triclinic AgInCl3Br (P1, no. 1); mTASK; me*: 0.93 m_e
hexagonal Ti2RhPtIn2 (P-6m2, no. 187); GGA-PBEsol; electronic DOS in a window of about ±0.2 eV centered on the Fermi energy: 0.538 states/eV per atom; Voigt–Reuss–Hill shear modulus: 42.78 GPa; Hill-averaged Young's modulus: 117.8 GPa; stiffness matrix element C11: 259.1 GPa; stiffness matrix element C12: 162.2 GPa; stiffness matrix element C13: 79.44 GPa
tetragonal ordered Sc0.4In0.2Ga0.4N (I4mm, no. 107); HSEsol; me*: 0.35 m_e
monoclinic ordered Cs0.25Rb0.25K0.5O (C2, no. 5); WC (remark: doubtful: it includes the strain energy of another functional's geometry); energy relative to the composition-weighted average of CsKO2 and RbKO2 in their C2/c forms: -0.945 meV per atom
tetragonal CsSnBr3 (I4/mcm, no. 140); HSE06; ρ_calc: 4.104 g/cc; average nearest-neighbor distance ⟨dNN⟩: 3.118 angstrom; cell parameter a: 8.206 angstrom; c-axis length: 11.81 angstrom; average Sn-site bond length (6 nearest neighbors): 2.949 angstrom
Ag4CuAu3Bi4 (I-42m); PBEsol+D3; electronic DOS in a window of about ±0.4 eV centered on the Fermi energy: 0.318 states/eV per atom
rhombohedral Y2ZnCo3 (R-3m, no. 166); PET-OMat-S (machine-learned potential); V/N: 16 Å³/atom
tetragonal SrCu2Te2 (I4/mmm, no. 139), +2.4% [100] uniaxial strain, lateral dimensions fixed; LDA (VWN); computed energy band gap: 0.3 eV
RhRu3 (P63/mmc); r²SCAN+SOC; computed energy band gap: 0.0 eV
orthorhombic AuCu5Sn2 (Amm2, no. 38); HSE06 (remark: doubtful: it includes the strain energy of another functional's geometry); formation energy from the elements: 0.0 eV per atom
Sr3PtO4 (I4/mmm), on the lattice of Ba3PtO4; MACE-MPA-0 (machine-learned potential) (remark: without LO-TO splitting); highest optical phonon frequency at Γ: 481 cm^-1
NbMoB2 (Pmc21); PET-OMat-S (machine-learned potential); bulk modulus B0: 270 GPa
hexagonal Sc3Pb (P63/mmc, no. 194); HSE06; computed energy band gap: 0.0 eV
orthorhombic ZrSi2CGe2 (Imm2, no. 44); r²SCAN+rVV10 (remark: doubtful: it includes the strain energy of another functional's geometry); formation energy from the elements: 0.1 eV per atom
TaNb2W3 (P4/mmm); r²SCAN; V/N: 17 Å³/atom
zircon-type HfSiO4, ε_[001] = +1%, uniaxial; GGA-PBEsol; V/N: 11 Å³/atom; vs observed: unstrained HfSiO4 (I41/amd): volume 10.73 Å³/atom (diffraction)
trigonal Th2N2Se (P-3m1, no. 164), +2% [1-100] uniaxial strain, lateral dimensions fixed; HSE06; computed energy band gap: 2.4 eV
rhombohedral ordered Ga0.4Al0.6P0.2Sb0.8 (R3m, no. 160); r²SCAN; V/N: 27 Å³/atom
In7P2As3Sb2 (R3m), -0.75% uniaxial strain along [1-100]; PET-OMat-S (machine-learned potential); lowest optical phonon frequency at Γ (imaginary shown as negative): 21.45 cm^-1
monoclinic ordered In0.5Ga0.25Al0.25As0.75P0.25 (Cm, no. 8); DD-RSH-CAM; computed energy band gap: 1.3 eV
monoclinic CoAs2 (P21/c, no. 14), ε_[010] = -0.5%, uniaxial; GGA-PBEsol (remark: doubtful: the gap is so narrow that the bands may be crossed or inverted); computed minimum direct band gap: 0.268 eV; vs observed: unstrained CoAs2 (P21/c): band gap 0.35 eV (thermal gap, approximate)
orthorhombic ordered Zn0.5Cd0.5Se0.25Te0.75 (Amm2, no. 38); HSE06; formation energy from the elements: -0.6 eV per atom
4H hexagonal Ag, +2.4% [11-20] uniaxial strain, lateral dimensions fixed; HSE06 (remark: without LO-TO splitting); highest optical phonon frequency at Γ: 144 cm^-1
trigonal Cu2GeTe3 (P31m, no. 157); HSE12s; electronic DOS in a window of about ±0.4 eV centered on the Fermi energy: 0.342 states/eV per atom